DFT results

At the rev-vdW-DF2 level, Pd2SiS4 (P4/nmm) shows a net moment of 0.00 μB/atom.
At the r²SCAN+U level, Zn3FeO4 (P21) shows a density of 5.49 g/cm³ and an energy above competing phases of 19 meV/atom.
At the HSE06 level, hexagonal titanium diboride shows a calculated band gap of 0.00 eV. When it is measured, the band gap is 0 eV (a metal, no gap).
According to r²SCAN+rVV10, MgTe (P42/mmc) has a volume of 34.4 Å³/atom. In the lab, MgTe (P63mc) shows a volume of 32.42 Å³/atom (diffraction).
According to r2SCAN, the (10-10) facet of V3Mn4C5 (P-3m1) has a work function of 4.02 eV.
According to HSEsol, caesium antimony bromide (P-3m1) has a calculated least direct gap of 2.36 eV, a density of 4.35 g/cm³ and an energy above competing phases of -30 meV/atom. In experiments on it, the optical gap is 2.66 eV (powder, exciton absorption peak).
At the r²SCAN+rVV10 level, CoAlCrBSe6 (P-3) shows a density of 5.13 g/cm³, an energy above competing phases of 72 meV/atom, a cohesive energy of 4.05 eV/atom and a states at Fermi level of 0.21 per eV per atom.
According to r2SCAN, Ni3AlSn (Pnma) has a density of 7.81 g/cm³, an energy above competing phases of 70 meV/atom, a cohesive energy of 4.49 eV/atom and a states at Fermi level of 0.50 per eV per atom.
According to r2SCAN, In2MoN2 (P63/mmc) has an energy of formation of -0.23 eV/atom.
According to r2SCAN, the (100) surface of GaTcO4 (I41md) has a work function of 5.74 eV.
According to r²SCAN+rVV10, Ag5S3 (Cmcm) has an energy of formation of -0.08 eV/atom.
At the r2SCAN level, TaW2N5 (Cmcm) shows a volume of 12.1 Å³/atom.
According to r2SCAN, Co3SnSi (R-3m) has a net moment of 0.00 μB/atom.
At the r2SCAN level, the (01-18) surface of NaAgSc2Se4 (R-3m) shows an ionization energy of 5.57 eV.
According to r²SCAN+rVV10, Au2SbI (C2/m) has a density of 9.68 g/cm³, an energy above competing phases of 51 meV/atom, a cohesive energy of 3.05 eV/atom and a states at Fermi level of 0.20 per eV per atom.
According to r2SCAN, LaYMo2N6 (P1) has an energy of formation of -1.06 eV/atom.
According to r2SCAN, Y3Cu4 (Immm) has a bulk modulus of 74 GPa.
At the r²SCAN+rVV10 level, Al(NO3)2F (C2/c) shows a net moment of 0.00 μB/atom.
According to G0W0 from HSE06 with spin-orbit coupling, BaPbGe (P2/m) (start: HSE06) has a margin of the class by G0W0 of 0.16 eV, an inversion energy by G0W0 (negative if inverted) of -2.40 eV and a lasting inversion energy by G0W0 of -0.16 eV.
According to r2SCAN, MnFe2S4 (I-42m) has an energy of formation of -0.66 eV/atom.
According to r2SCAN, AuTaO4 (Cmmm) has a calculated least direct gap of 1.71 eV.
According to r2SCAN, FeGaGe2 (Cmmm) has a density of 7.04 g/cm³, an energy above competing phases of 82 meV/atom, a cohesive energy of 3.79 eV/atom and a states at Fermi level of 0.30 per eV per atom.
According to r²SCAN+rVV10, HfCo2Bi (P63/mmc) has an energy of formation of -0.07 eV/atom.
At the derived from r²SCAN and from AFQMC on cohesion (with the RPA's size correction) level, beryllium monoxide (F-43m) shows a cohesive energy per volume by AFQMC of 0.899 eV/Å³.
According to r²SCAN+rVV10, ZnFeAl2Te6 (P2) has a density of 5.40 g/cm³, an energy above competing phases of 48 meV/atom and a states at Fermi level of 0.14 per eV per atom.
According to r2SCAN, BeMoN2 (R3m) has a net moment of 0.00 μB/atom.
According to r2SCAN, Fe3Rh4In (P4/mmm) has a bulk modulus of 195 GPa.
At the PBEsol level, CoPd7As2 (I4/mmm) shows a shear modulus of 56 GPa and a Young's modulus of 152 GPa.
At the r2SCAN level, SrLa2ZnO5 (P21/c) shows a density of 6.23 g/cm³, an energy above competing phases of 30 meV/atom and a cohesive energy of 5.86 eV/atom.
At the r²SCAN+rVV10 level, BaZnTi2N4 (Pc) shows a density of 5.39 g/cm³, an energy above competing phases of 1 meV/atom and a cohesive energy of 5.47 eV/atom.
According to r²SCAN+DMFT at 600 K with a fixed double counting, La2Ni17 (R-3m) (double counting: fixed, bands: r2scan, kelvin: 600) has a magnetic ions' share of the states at the poorer edge of the gap by DMFT, taken as 0 if there is no gap or a wide band sets it of 0.00 %.
At the r2SCAN level, ZrIn (P4/mmm) shows a volume of 21.9 Å³/atom.